DFT (PBE) run on trigonal PtCuAl3 in #156, neutral Pt-site vacancy (V_Pt), +2% biaxial (0001) strain, 45-atom supercell, elemental reference states finished: formation energy = 3.11 eV
r2SCAN+rVV10 run on BN in Fmm2 finished: harmonic mean of the directional hole effective masses = 0.926 m₀
DFT (r2SCAN) run on cubic Zr4Ni3PdSn4 in #215 finished: compression modulus = 131 GPa
DFT (PBEsol) run on Al3BN4, 2D form finished: E_vac − E_VBM = 5.44 eV
PET-OMAD-S (machine-learned potential) run on tetragonal La2Bi in #139 finished: formation energy from the elements = -0.72 eV/atom
DFT (PBEsol) run on InAl4P3As2 in Imm2 finished: polycrystalline longitudinal elastic wave velocity v_l = 6.126 km s⁻¹, isotropic aggregate V_S = 3.388 km s⁻¹, θ_D from elastic constants = 399.1 K
MACE-MPA-0 (machine-learned potential) run on fcc palladium finished: compression modulus = 141 GPa; vs expt.: bulk modulus = 181 GPa (fcc)
DFT (PBEsol) run on β-cobalt metal, (111) face, film thickness 16.1 Å finished: N(E_F) = 0.953 states/eV per atom, spin polarization near E_F = -67.11 %, largest atomic spin magnetic moment = 1.706 μB
r2SCAN+rVV10 run on wurtzite CdTe in P63mc, (10-10) surface, 8.1 Å film finished: calculated E_g^dir = 1.725 eV; vs expt.: CdTe (P63mc): band gap = 1.47 eV (film, UV-Vis absorption)
HSEsol run on B1 magnesium telluride, (001) face, film thickness 9.0 Å finished: E_vac − E_VBM = 5.52 eV
DFT (PBEsol) run on GaBP2 in R3m, (11-20) surface, 7.1 Å film finished: surface energy σ = 0.76 J/m^2
PBEsol+D3(BJ) run on trigonal GaAlN2 in #156, (11-20) face, film thickness 9.5 Å finished: calculated band gap = 2.25 eV
PBE+D3(BJ) run on rhombohedral BiSbSeTe2 in #160, 2D form, 2L (remark: doubtful) finished: CBM depth below vacuum = 4.41 eV
WC run on CrBr3, sheet finished: CBM depth below vacuum = 4.53 eV
DFT-LDA run on tetragonal aluminium orthophosphate in #82, neutral Al-site vacancy (V_Al), (001)-oriented, in-plane biaxial strain of -1%, supercell size 30 atoms finished: total spin moment m_s of the cell = 3 μB, largest atomic spin magnetic moment = 0.595 μB
PBE+D3(BJ) run on monoclinic Sb4Se3Te3 in #6, neutral Te on the Se site (Te_Se) (site 1 of 6), 40 atoms/cell finished: largest displacement of a host atom = 0.117 Å
WC run on hexagonal beryllium in #194 finished: calculated band gap = 0.00 eV; vs expt.: band gap = 0 eV (a metal, no gap)
DFT (r2SCAN) run on monoclinic In4GaAs5 in #8, In-site Sn (Sn_In) (site 4 of 4), substituted fraction x = 1/12 finished: a = 7.435 Å, b-axis lattice constant = 4.271 Å, c-axis lattice parameter = 17.61 Å, average distance from the dopant site to its 4 nearest neighbors = 2.650 Å, change in cell volume per atom = 1.215 %
WC run on rutile tin(IV) oxide in #136, Sn-site Bi (Bi_Sn), +3% biaxial strain in the (001) plane, 1/8 doping finished: ΔE_sub = 2.44 eV
PBE+D3(BJ) run on trigonal ZrSn3S4Se4 in #156, S-site Cl (Cl_S) (site 1 of 4), substituted fraction x = 1/12 finished: a = 3.733 Å, c-axis lattice parameter = 23.75 Å, average distance from the dopant site to its 3 nearest neighbors = 2.775 Å, change in cell volume per atom = 0.529 %
DFT (r2SCAN) run on orthorhombic Ag3Sb in #59, ε_biaxial = +1%, strain plane (010) finished: near-Fermi-level density of states (DOS, window half-width ≈ 0.4 eV) = 0.218 states/eV per atom
DFT (PBEsol) run on tetragonal LaMnRuSi2 in #119, (100) face, film thickness 4.1 Å finished: average nearest-neighbor distance ⟨d_NN⟩ = 2.493 Å, geometric slab thickness excluding atomic radii = 3.041 Å, min. internuclear distance = 2.360 Å
DFT-LDA run on tetragonal SnSSe in #109, neutral Se interstitial (Se_i), supercell size: 24 atoms, reference: pure elements finished: formation energy = 1.18 eV
DFT (PBE) run on monoclinic VMnB8 in #10, (110) face, film thickness 7.4 Å (remark: doubtful) finished: surface energy σ = 2.10 J/m^2
DFT (PBEsol) run on YScAlInN4 in Pmm2 finished: average distance d_avg from Al to the 6 nearest atoms = 2.245 Å
r2SCAN+rVV10 run on monoclinic Sb4SSe2Te3 in #8, 2D form, 3L (remark: doubtful: the gap is so narrow that the bands may be crossed or inverted) finished: calculated E_g^dir = 0.027 eV
PW91 run on B2 CoFe finished: largest atomic spin magnetic moment = 2.790 μB; vs expt.: ordered moment = 2.9 μB (for Fe, ordered alloy, neutron diffraction and magnetometer)
DFT (PBE) run on rhombohedral HfZrCN in #160, neutral O interstitial defect (O_i), 28 atoms/cell finished: largest displacement of a host atom = 0.284 Å
DFT (PBEsol) run on orthorhombic InAl3As4 in #38 finished: calculated band gap = 1.11 eV
DFT (PBE) run on chalcopyrite copper indium disulfide in #122, (110) face, film thickness 5.9 Å finished: CBM depth below vacuum = 4.31 eV; vs expt.: CuInS2 (chalcopyrite, I-42d): electron affinity = 4.04 eV
DFT (PBEsol) run on marcasite FeTe2 in Pnnm, (001) surface, 7.7 Å film finished: E_vac − E_F = 4.62 eV
EAM (force field) run on monoclinic Au3Ag in #12 finished: volume per atom = 16.8 A^3/atom